Simulation summary

Within DFT (r2SCAN), Au3 Y1 (Pmmn) is found to have an atomic volume of 20 Å3/atom.
CaCu5-type lanthanum pentanickel (P6/mmm) was studied in HSEsol, where its atomic volume equals 14 Å3/atom. When LaNi5 (P6/mmm) is measured, the volume is 14.42 Å³/atom (diffraction).